Sr2DyRuO6 in C2/m, no. 12 by HSE (remark: 4f levels left out) → calculated band gap 2.37 eV
Sr3Bi2Se6 in R-3m, no. 166 by HSE → calculated band gap 1.39 eV
Si(CN2)2 in Pn-3m, no. 224 by HSE → calculated band gap 5.57 eV
Ca4HfTiO8 in Pnnm by HSE → calculated band gap 4.67 eV
cubic MgO2 by HSE → calculated band gap 6.33 eV; vs measured: MgO2 (Pa-3): optical gap = 4.41 eV (nanostructure, UV-Vis absorption)
double perovskite Sr2FeWO6 by HSE → calculated band gap 2.12 eV
Mg3SeS2 in P-3m1, no. 164 by HSE → calculated band gap 2.95 eV
ordered Hf0.75Zr0.25O2 in I-42m, no. 121 by HSE → calculated band gap 6.16 eV
thortveitite (Sc2Si2O7) in C2/m, no spin by r²SCAN → calculated band gap 4.95 eV
Ca24Co5InO36 in P-3, no. 147 by HSE → calculated band gap 1.92 eV
Ho2Ge2O7 in Fd-3m, no. 227 by r²SCAN (remark: 4f levels left out) → calculated band gap 4.17 eV
ordered Bi2Te1.5Se1.5 in R3m, no. 160 by HSE → calculated band gap 0.68 eV
LiY(SeO4)2 in I-4, no. 82 by PBE0 → calculated band gap 6.63 eV
SrCa11(O2)6F12 in P1 by HSE → calculated band gap 5.75 eV
YVO4 in I4_1/amd, no. 141 by an optimally tuned hybrid with spin-orbit coupling → calculated band gap 5.17 eV; vs measured: band gap = 3.8 eV
K2HgO2 in I4/mmm, no. 139 by G0W0 with spin-orbit coupling → calculated band gap 4.18 eV
Pt2Te3 in R-3m, no. 166 by HSE → calculated band gap 0.00 eV
BaIn2Se4 in Fddd, no. 70 by HSE → calculated band gap 2.67 eV; vs measured: band gap = 2.62 eV (single crystal, 11 K, optical energy gap)
MnGe2Se4 in C2/m by HSE → calculated band gap 1.23 eV
BeGeAs2 in I-42d, no. 122 by HSE → calculated band gap 1.22 eV
SrZrGe2O7 in C2 by HSE → calculated band gap 5.81 eV
SrMg3Zn12S16 in I-43m, no. 217 by evGW0 → calculated band gap 4.08 eV
RbNi5Sb3 in Cmcm, no. 63 by r²SCAN → calculated band gap 0.00 eV
orthorhombic perovskite SrSnO3 in Pnma, no. 62 by r2SCAN0 → calculated band gap 5.01 eV; vs measured: band gap = 3.93 eV
DySbTe2Se in R3m, no. 160 by HSE (remark: 4f levels left out) → calculated band gap 0.58 eV
TlSbP2Se6 in P2_1, no. 4 by HSE → calculated band gap 2.07 eV; vs measured: band gap = 1.68 eV (powder, diffuse reflectance)
In27AsP26 in F-43m by DD-r2SCANH with spin-orbit coupling → calculated band gap 1.50 eV
BaHf(BO3)2 in R-3c, no. 167 by HSE → calculated band gap 6.59 eV
PbHg7Cd24Se32 in P-43m by HSE → calculated band gap 0.76 eV
LiCu6Au12 in R-3, no. 148 by r²SCAN → calculated band gap 0.00 eV
AgAlGeSe4 in I-4, no. 82 by HSE → calculated band gap 2.39 eV; vs measured: AgAlGeSe4 (phase not stated): band gap = 2.02 eV
NaInTe2 in I4/mcm by DD-r2SCANH with spin-orbit coupling → calculated band gap 1.46 eV